First-principles data

* HfWO5 (space group Pm): PET-MAD-S 1.6 (machine-learned potential) atomic volume 14 Å³/atom
* BaFe₂S₄ (barium iron sulfide) (space group I4/m, tetragonal), [001] axis strained uniaxially by -1.5%: LDA atomic volume 19 Å³/atom
* Br6 Cs2 Ge1 Sn1 (space group P4/mmm, tetragonal): PET-MAD-S 1.6 (machine-learned potential) formation energy -1.4 eV/atom
* ZrSnS4, sheet, +1.6% uniaxial strain in its plane, at right angles to a shortest lattice vector: r2SCAN a-axis lattice constant 3.658 Å, b-axis lattice constant 6.545 Å, nearest-neighbor distance averaged over all atoms 2.558 Å, thickness d from the bottommost to the topmost atom 2.883 Å, minimum first-shell distance around S 2.555 Å, maximum first-shell bond length around sulfur 2.645 Å
* Al3P2As (space group Imm2): PET-OMAD-S+D3(BJ) (machine-learned potential) (remark: without LO-TO splitting) highest phonon wavenumber at q = 0 (without LO–TO splitting) 443 cm^-1
* Pt-Au compound PtAu (space group P4/mmm, tetragonal), -1% (110) biaxial strain: revPBE atomic volume 17 Å³/atom
* Ba₂PbTiO₆ (barium lead titanium oxide) (space group Fm3̄m, cubic): MACE-MPA-0 (machine-learned potential) lowest ω_opt(Γ) (< 0 if imaginary) 47.29 cm^-1
* K2Fe2Zn4O7 (space group P42/mnm): PBE+U maximum local spin moment 3.680 Bohr magnetons
* C1 Ge1 O4 (space group Cc, monoclinic): PBEsol calculated density 3.721 g cm⁻³, nearest-neighbor distance averaged over all atoms 1.448 Å, a-axis lattice constant 7.976 Å, b-axis lattice constant 4.441 Å, c lattice constant 8.166 Å, lattice parameter β (conventional cell) 113.5 degrees
* rocksalt mercuric oxide: r2SCAN+D3(BJ) calculated density 12.55 g cm⁻³, nearest-neighbor distance averaged over all atoms 2.429 Å, a-axis lattice constant 4.857 Å, shortest interatomic distance involving Hg 2.429 Å [experimental value: HgO (Pnma): density = 11.14 g/cm³ (293 K, red form)]
* CuGaZn (space group Pmmm): PET-OMAD-S (machine-learned potential) atomic volume 15 Å³/atom
* ScInH2F2 (space group R3m): rev-vdW-DF2 calculated minimum vertical band gap 1.304 eV
* Ge1 N4 Si2 (space group P2₁/m, monoclinic), ε_biax = +1% in the (100) plane, all other strains zero: PBE0@PBE calculated VBM–CBM gap 5.5 eV
* fcc cobalt: SevenNet-l3i5 (machine-learned potential) Voigt–Reuss–Hill shear modulus 63.03 GPa, polycrystalline Young's modulus (Hill) 156.2 GPa, second-order elastic constant C11 132.1 GPa, second-order elastic constant C12 83.49 GPa, second-order elastic constant C44 116.8 GPa [experimental value: Young's modulus = 199.7 GPa (β (fcc), 298 K), C11 = 225 GPa (298 K), C12 = 160 GPa (298 K), C44 = 92 GPa (298 K); Co (P63/mmc): shear modulus = 77 GPa (polycrystal, 298 K)]
* C1 Hf2 N2 V1 (space group Imm2, orthorhombic), -3% (010) biaxial strain: WC (remark: not the ground state; doubtful) DOS near E_F (about ±0.2 eV) 0.479 states/eV per atom
* VRuO4 (space group Cmmm): PBEsol DOS near E_F (about ±0.2 eV) 0.589 states/eV per atom